- PbSnTe2 in P4/mmm: r2SCAN energy of the cheapest swap of two unlike atoms -0.03 eV
- antiperovskite Cr$_{3}$GaN, no spin: r2SCAN energy of formation -0.11 eV per atom
- monoclinic Co$_{8}$Zn$_{4}$Ga$_{3}$Ge in #12: r2SCAN energy of formation -0.07 eV per atom
- (131)-oriented orthorhombic Mn$_{2}$CoB$_{2}$ surface in #65: r2SCAN work function 4.22 eV
- ZnMn2S4 in Fd-3m: r2SCAN largest atomic moment 3.83 μB, magnetisation 0.72 T, size of the spin polarisation at Fermi level 100 %, lead of parallel spins over the best other order 9 meV per magnetic atom
- tetragonal Mg$_{16}$Te$_{8}$SeS$_{7}$ in #82: HSEsol computed band gap with spin-orbit coupling 3.16 eV, density 3.25 g/cm³, energy above competing phases 54 meV/atom
- (010)-oriented orthorhombic TiTa$_{2}$Mo surface in #71: r2SCAN work function 4.73 eV
- orthorhombic calcium indium sulfide (CaIn$_{2}$S$_{4}$) in #74: HSE06 computed band gap 1.38 eV [expt.: CaIn2S4 (Fd-3m): band gap 1.98 eV]
- Cr4Al in I4/m, (121) surface, slab: large: RPBE adsorption energy of H by RPBE -0.80 eV, adsorption energy of OH by RPBE -1.313 eV, adsorption energy of H less that of OH by RPBE 0.51 eV
- tetragonal La$_{5}$GeS$_{4}$ in #87, neutral sulfur monovacancy: r²SCAN+rVV10 change of the net moment by a vacancy 0.00 μB
- tetragonal LiPt$_{6}$Zn$_{2}$ in #136: r2SCAN net moment 0.00 μB per atom
- monoclinic ScZr$_{5}$N$_{6}$ in #12: r2SCAN density 6.79 g/cm³, energy above competing phases 7 meV/atom, cohesive energy 7.10 eV/atom, states at Fermi level 0.28 per eV per atom
- Ti4Ni4Si7 in I4/mmm: r2SCAN volume 12.8 Å³ per atom
- NiAs-type CrSb in P63/mmc, (11-24) surface: r2SCAN work function 4.45 eV
- scheelite zirconium orthogermanate: DD-RSH-CAM with spin-orbit coupling computed band gap 6.92 eV
- Cd28Zn7O32(CO3) in R3, no spin: r2SCAN energy of formation -1.17 eV per atom
- hexagonal Ag$_{2}$Ga in #189: r2SCAN volume 16.8 Å³ per atom
- orthorhombic Ni$_{5}$ZrO$_{4}$(BO$_{3}$)$_{2}$ in #62: HSE06 computed band gap 4.54 eV
- orthorhombic Cs$_{2}$NaGaP$_{2}$ in #72: r2SCAN volume 29.5 Å³ per atom
- monoclinic Bi$_{2}$(SeO$_{3}$)$_{2}$(SeO$_{4}$) in #15, (110) surface: band alignment in G0W0 (on r²SCAN's bands) ionisation energy by G0W0 8.50 eV, electron affinity by G0W0 2.78 eV
- Eu3Rh in Pnma: r2SCAN largest atomic moment 6.87 μB, magnetisation 2.08 T, size of the spin polarisation at Fermi level 36 %, lead of parallel spins over the best other order 39 meV per magnetic atom
- cubic yttrium dodecaboride (YB$_{12}$) in #225, (210) surface: r²SCAN+rVV10 surface energy 3.34 J/m²
- Na5Mn2(CO3)2(PO4)2 in P-1: r²SCAN+U density 2.93 g/cm³, energy above competing phases 0 meV/atom
- BaNb2O6 in Pmma: HSE06 computed least direct gap 3.95 eV, computed band gap with spin-orbit coupling 3.31 eV, density 5.53 g/cm³, energy above competing phases 35 meV/atom [expt.: BaNb2O6 (C2221): band gap 3.84 eV (powder, diffuse reflectance), band gap 3.77 eV (powder, diffuse reflectance); BaNb2O6 (orthorhombic): density 5.44 g/cm³ (298 K)]
- (11-23)-oriented rhombohedral Pb$_{3}$Se$_{4}$ surface in #166: r²SCAN+rVV10 surface energy 0.29 J/m²
- cubic Na$_{6}$TlI$_{8}$ in #225, neutral iodine monovacancy: r²SCAN+rVV10 change of the net moment by a vacancy 0.00 μB
- monoclinic HfZrCoAs in #11: r2SCAN energy of formation -0.80 eV per atom
- cubic PaHfTc$_{2}$ in #225: r²SCAN+rVV10 volume 18.5 Å³ per atom
- triclinic KCu$_{15}$Al$_{16}$Se$_{24}$S$_{8}$ in #1: B3LYP net moment 0.00 μB per atom
- Mg2Si in Fm-3m: G₀W₀@r²SCAN computed least direct gap by G0W0 with spin-orbit coupling 2.67 eV, computed excess of the least direct gap over the band gap by G0W0 with spin-orbit coupling 1.90 eV
- TlAsO2 in Pbcm: the study of doping limits (r²SCAN+rVV10, against HSE06's band edges) n-type doping limit below the conduction-band bottom 1.08 eV
- RbNa2Au3Bi2 in R-3m, (0001) surface: r²SCAN+rVV10 surface energy 0.33 J/m²